Calculated properties

When D023 hafnium trialuminide (I4/mmm) is calculated with PBEsol + spin-orbit coupling, the intrinsic resistivity at 300 K is 12.0 μΩ·cm. Experiment gives it a resistivity of 16.8 μΩ cm (293 K). When tantalum disilicide (I4/mmm) is calculated with r²SCAN, the intrinsic resistivity at 300 K is 9.8 μΩ·cm. As measured, TaSi2 (P6222) has a resistivity of 46 μΩ cm (silicide on bulk Si). We ran r²SCAN on Mo3Sb7 (Im-3m) and found that its intrinsic resistivity at 300 K is 250.0 μΩ·cm. As measured, it has a resistivity of 160 μΩ cm (cubic Ir3Ge7-type, 295 K, electrical transport). When Pd5HgAs (P4/mmm) is calculated with r²SCAN, the intrinsic resistivity at 300 K is 9.3 μΩ·cm. We ran GGA-PBEsol on FeIr4 (I4/m) and found that its intrinsic resistivity at 300 K is 28.0 μΩ·cm. Measurements on FeIr4 (alloy, Fm-3m) find a resistivity of 21.2 μΩ cm (295 K, dc four-probe). When CsCl-type MgRh (Pm-3m) is calculated with r²SCAN, the intrinsic resistivity at 300 K is 4.4 μΩ·cm. We ran PBEsol + spin-orbit coupling on B2 LaTl and found that its intrinsic resistivity at 300 K is 67.0 μΩ·cm. We ran PBEsol + spin-orbit coupling on AsTe (Fm-3m) and found that its intrinsic resistivity at 300 K is 11.0 μΩ·cm.